DFT results

Sc2HfSe4 (Cmmm, #65) by r²SCAN → ΔEf -1.8 eV per atom
RhPt2Zn (Cmmm), -4.5% biaxial strain in the (001) plane by r²SCAN+SOC → Fermi velocity averaged over the Fermi surface 4.521 10⁵ m/s, elastic strain energy 75.52 meV/atom, mean in-plane normal stress in the tension-positive convention -17.16 GPa
cubic BaMoO3, under uniaxial strain of -1% in the [111] direction by PBEsol+DMFT → long-time d-shell moment in the paramagnet (maximum over sites) 0.562 μB, largest unscreened (instantaneous) d-shell local moment 1.797 μB, quasiparticle mass enhancement 1/Z 1.574
rhombohedral Bi (R-3m, #166), under uniaxial strain of -1.5% in the [1-100] direction by r²SCAN → volume 37 Å³ per atom; vs experimental value: unstrained Bi (R-3m): volume 35.07 Å³/atom (78 K, diffraction)
La2PdIrMg4 (Amm2, #38) by GGA-PBEsol → bulk elastic modulus 62 GPa
Ca2Sn2SbP (P4mm, #99) by LDA (VWN) → electronic density of states near the Fermi level (within about 0.2 eV) 0.245 states/eV per atom
C40 CrSi2 (P6222, #180), P = 5 GPa by evGW@r²SCAN → calculated min. direct gap 0.872 eV; vs experimental value: CrSi2 (P6222) at ambient pressure: smallest direct gap 0.67 eV (optical absorption)
CdMn2SnO6 (R3, #146) by HSE → magnetic moment per atom 0.8 Bohr magnetons per atom
Sc2CCl2 (R-3m, #166) by SevenNet-l3i5+D3(BJ) (machine-learned potential) → frequency of the highest optical mode at Γ in the computed cell 581.6 cm^-1
CsAcSe2 (P63/mmc, #194), -0.8% equibiaxial strain in (11-20) by TPSS → elastic strain energy 0.891 meV/atom, mean in-plane normal stress in the tension-positive convention -0.436 GPa
BiPTe2I2 (Pm) by r²SCAN (remark: doubtful) → average high-frequency dielectric constant 11.62, static refractive index n(0) averaged over directions 3.408
AcKSe2 (R-3m), -2% biaxial strain in the (0001) plane by GGA-PBEsol → εs 12
Cs2KInBr3Cl (Pm, #6) by r²SCAN → frequency of the highest optical mode at Γ in the computed cell 119.7 cm^-1, formation energy referenced to the P2/m phases of Cs2KInBr4 and Cs2KInCl4 1.315 meV/atom
Cd2Zn2SSe3 (P3m1, #156) by PET-OMAD-S (machine-learned potential) → frequency of the lowest Γ-point optical mode (negative values denote imaginary frequencies) 28.78 cm^-1, orientation-averaged phonon thermal conductivity at 300 K 5.031 W/m-K, phonon thermal conductivity κph in the plane normal to c at 300 K 5.713 W/m-K, c-axis lattice thermal conductivity at 300 K 3.667 W/m-K, mean κ_lat of the monoisotopic crystal at T = 300 K 5.197 W/m-K
WNbSi2 (P4mm, #99) by PET-OMAD-S (machine-learned potential) → frequency of the lowest Γ-point optical mode (negative values denote imaginary frequencies) 160.3 cm^-1
Ca2PtO4 (Cmmm, #65) by rMS-RPBEl → ΔEf -1.9 eV per atom
MgMn2Se2Te (Imm2) by PET-OMat-S (machine-learned potential) (remark: not the ground state) → Hill-averaged shear modulus GH 12.60 GPa, E_Hill 34.49 GPa, Poisson's ratio (Voigt–Reuss–Hill average) 0.368, vL (polycrystal) 3.839 km s⁻¹, speed of sound (shear waves, polycrystal) 1.753 km s⁻¹, θD^el 193.0 K
fluorite-type SrCl2 (Fm-3m) by GGA-PBEsol → ΔEf -2.6 eV per atom; vs experimental value: formation enthalpy -828.4 kJ/mol (298 K)
Cs2PbF6 (P-3m1), at 4.5 GPa by PBE0 → calculated bandgap energy 6.7 eV
In4AlAs2NSb2 (Cm, #8) by PET-OMat-S (machine-learned potential) → volume 27 Å³ per atom
SbAlO3 (R3m, #160) by vdW-DF3-opt2 → calculated bandgap energy 2.9 eV
Si5Ge (P3m1, #156) by PET-OMat-S (machine-learned potential) → frequency of the highest optical mode at Γ in the computed cell 493.7 cm^-1
YScB4 (Pmma, #51), (2+2) SL by GGA-PBEsol → λep 0.358, mean free path le of conduction electrons at 300 K 10.04 nm
La4Pd2Zn2BC (I4/mmm) by TM → electronic density of states near the Fermi level (within about 0.2 eV) 0.678 states/eV per atom
WGe5C6 (C222, #21) by MGGAC → electronic density of states near the Fermi level (within about 0.4 eV) 0.324 states/eV per atom
VNb2C2 (R-3m, #166) by HSE → electronic density of states near the Fermi level (within about 0.2 eV) 0.307 states/eV per atom
PbZn3Se3Te (P3m1), on the lattice of CdZn3Se3Te by GGA-PBEsol → frequency of the lowest Γ-point optical mode (negative values denote imaginary frequencies) -25.53 cm^-1
Y4PdZn2Al (R-3m) by WC → electronic density of states near the Fermi level (within about 0.2 eV) 0.654 states/eV per atom
Ag2PbSiS2Se2 (Fmm2, #42) by r²SCAN → conduction-band effective mass 0.33 m₀
RbBeP (P-6m2, #187) by PET-OMAD-S (machine-learned potential) → Hill-averaged shear modulus GH 34.41 GPa, E_Hill 81.20 GPa, elastic stiffness constant C11 122.1 GPa, elastic stiffness constant C12 18.97 GPa, elastic stiffness constant C13 8.64 GPa, elastic stiffness constant C33 76.02 GPa
CsBaHgSb (F-43m, #216) by GGA-PBEsol → volume 38 Å³ per atom
L12 TaRh3 (Pm-3m, #221), under uniaxial strain of -2.4% in the [001] direction by r²SCAN → electronic density of states near the Fermi level (within about 0.2 eV) 0.487 states/eV per atom, Fermi velocity averaged over the Fermi surface 5.614 10⁵ m/s, elastic strain energy 8.800 meV/atom, longitudinal stress in uniaxial tension (+) or compression (−) -8.044 GPa